DFT results

NbTiN₂ (space group No. 123), on the lattice of HfTiN2 by rev-vdW-DF2 → bulk modulus K 254 GPa
FeCoNi₂ (space group No. 25) by EAM (force field) → bulk modulus K 160 GPa
L12 NbZn₃ (space group No. 221) by SevenNet-l3i5 (machine-learned potential) → bulk modulus K 129 GPa
rutile-type zirconia by DFT (PBEsol) → bulk modulus K 210 GPa [measured: ZrO2 (P21/c): bulk modulus = 159 GPa (powder, 298 K, synchrotron X-ray diffraction under hydrostatic pressure)]
Ag₂CuSn (space group No. 156) by PET-OMat-S (machine-learned potential) → bulk modulus K 75 GPa
ordered In₀.₁₂₅Ga₀.₈₇₅Te₀.₃₇₅Se₀.₆₂₅ (space group No. 156) by PET-MAD-S 1.6+D3(BJ) (machine-learned potential) → bulk modulus K 29 GPa
cubic strontium titanate, started as Pmmm by rigid-ion Morse (force field) → bulk modulus K 169 GPa [measured: bulk modulus = 174 GPa (cubic perovskite, adiabatic)]
scandium tantalate (space group No. 65) by MACE-MPA-0 (machine-learned potential) → bulk modulus K 187 GPa
lutetium tantalate (space group No. 65) by DFT (PBE) → bulk modulus K 185 GPa
YSc₂In₂N₅ (space group No. 160) by PET-OMat-S (machine-learned potential) → bulk modulus K 170 GPa
LiY₃Pd₂Cd₂ (space group No. 166) by PET-OMat-S (machine-learned potential) → bulk modulus K 50 GPa
ordered Ga₀.₅Al₀.₅P (space group No. 115) by DFT (PBEsol) → bulk modulus K 86 GPa
Mg2GeSnO6 (space group R3) by rigid-ion Morse (force field) → bulk modulus K 165 GPa
Rb2HfCl6 (space group Fm-3m), on the lattice of Cs2HfCl6 by DFT (PBE) → bulk modulus K 6 GPa
ordered Hf₂Ga₀.₅Al₀.₅C (space group No. 187) by SevenNet-0 (machine-learned potential) → bulk modulus K 128 GPa
tin (space group No. 194) by DFT (PBEsol) → bulk modulus K 42 GPa [measured: Sn (β, I41/amd): bulk modulus = 55.081 GPa (isothermal)]
Fe3PtNi8 (space group C2/m) by EAM (force field) → bulk modulus K 172 GPa
MnFe₂CoNi₈ (space group No. 25) by PET-OMat-S (machine-learned potential) → bulk modulus K 171 GPa
bcc beryllium by DFT (PBE) → bulk modulus K 122 GPa [measured: Be (hcp, P63/mmc): bulk modulus = 114 GPa (single crystal, 300 K, single-crystal XRD under compression)]
SnSi₂CGe₂ (space group No. 156) by DFT (PBEsol) → bulk modulus K 90 GPa
rutile manganese(II) fluoride by SevenNet-l3i5 (machine-learned potential) → bulk modulus K 78 GPa [measured: bulk modulus = 89.44 GPa (rutile, 293 K, adiabatic, Hill average of single-crystal constants, pulse ultrasonic)]
TiWAl₆ (space group No. 123) by EAM (force field) (remark: doubtful: it relaxed to a cell whose proportions differ from the given one's by over 8%) → bulk modulus K 83 GPa
Li3Ge (space group Fm-3m) by DFT (PBE) → bulk modulus K 33 GPa
CsCl-type thallium bromide (space group No. 221) by DFT (PBEsol) → bulk modulus K 27 GPa [measured: bulk modulus = 22.4 GPa]
ordered Ta₀.₅Nb₀.₅MoP₂ (space group No. 156) by SevenNet-l3i5 (machine-learned potential) → bulk modulus K 209 GPa
ordered In₀.₇₅Ga₀.₂₅P (space group No. 25) by DFT (PBEsol) → bulk modulus K 70 GPa
Pt₄Pd₃NiSi₈ (space group No. 6) by MACE-MPA-0 (machine-learned potential) → bulk modulus K 169 GPa
ordered Hg₀.₅Zn₀.₅Se₀.₅Te₀.₅ (space group No. 160) by SevenNet-l3i5+D3(BJ) (machine-learned potential) → bulk modulus K 48 GPa
GeBiSbS4 (space group R3m) by DFT-LDA → bulk modulus K 49 GPa
CoAuSn₈ (space group No. 21) by MACE-MPA-0 (machine-learned potential) → bulk modulus K 56 GPa
GaSc2InN4 (space group P4/mmm) by SevenNet-0 (machine-learned potential) → bulk modulus K 203 GPa
Fe₃Co₄Pt (space group No. 65) by EAM (force field) (remark: doubtful: it relaxed to a cell whose proportions differ from the given one's by over 8%) → bulk modulus K 221 GPa